Calculated properties

compound	symmetry	system	experiment	functional	result
NaYS2	#166	at 0.5 GPa	NaYS2 (R-3m) at ambient pressure: volume 22.49 Å³/atom (302 K, diffraction)	PET-OMAD-S (machine-learned potential)	volume 21.9 Å³/atom
NiCuSn2	#164	-	-	GGA-PBEsol	ρ_calc 8.566 g/cm^3; average nearest-neighbor distance ⟨dNN⟩ 2.557 Å; lattice parameter a 3.996 Å; lattice constant c 5.041 Å; mean bond length between the Ni site and its 8 nearest neighbours 2.575 Å
HgCdTe2	#115	-	-	PET-OMAD-S (machine-learned potential)	modulus of rigidity (Hill average) 11.12 GPa; E_VRH 30.48 GPa; single-crystal elastic constant C11 58.19 GPa; single-crystal elastic constant C12 24.04 GPa; single-crystal elastic constant C13 35.16 GPa; single-crystal elastic constant C33 46.71 GPa
Co2ZrSi2	I4/mmm	at 20 GPa	-	PET-OMAD-S (machine-learned potential)	bulk modulus B0 269 GPa